α-Al2O3 [R-3c], biaxially strained by -1.2% in the (0001) plane by PBE (remark: without LO-TO splitting) → highest-frequency Γ mode without LO–TO splitting 737 cm⁻¹; vs experiment: unstrained Al2O3 (corundum, R-3c): highest zone-centre phonon = 751 cm⁻¹ (ceramic, Raman backscattering)
CaMg4Y [P-6m2], biaxially strained by +0.8% in the (0001) plane by WC → DOS within ~0.4 eV of EF 0.832 states/eV per atom, total energy per atom referenced to zero strain 0.838 meV atom⁻¹, mean in-plane stress (negative in compression) 0.636 GPa
Se4TiZr [R-3m], pressure: 10 GPa by PBEsol → DOS within ~0.4 eV of EF 0.500 states/eV per atom
MoN2W [Pmm2], -1% strain applied along the [001] axis by MACE-MPA-0 (machine-learned potential) → total energy per atom referenced to zero strain 1.599 meV atom⁻¹, applied uniaxial stress (σ > 0 for tension) -5.258 GPa
paraelectric LiNbO3, pressure: 16 GPa by PBEsol → electron band mass 0.61 m_0
Al3AsP2 [P3m1] by PBEsol (remark: without LO-TO splitting) → highest-frequency Γ mode without LO–TO splitting 434 cm⁻¹
SiTi [Cmmm], +1% strain applied along the [010] axis by MACE-MPA-0 (machine-learned potential) → total energy per atom referenced to zero strain 0.199 meV atom⁻¹, applied uniaxial stress (σ > 0 for tension) 0.457 GPa
rhombohedral BiAlO3 [R3c], -1% biaxial strain in the (0001) plane by PBE0@PBE → calculated energy band gap 4.9 eV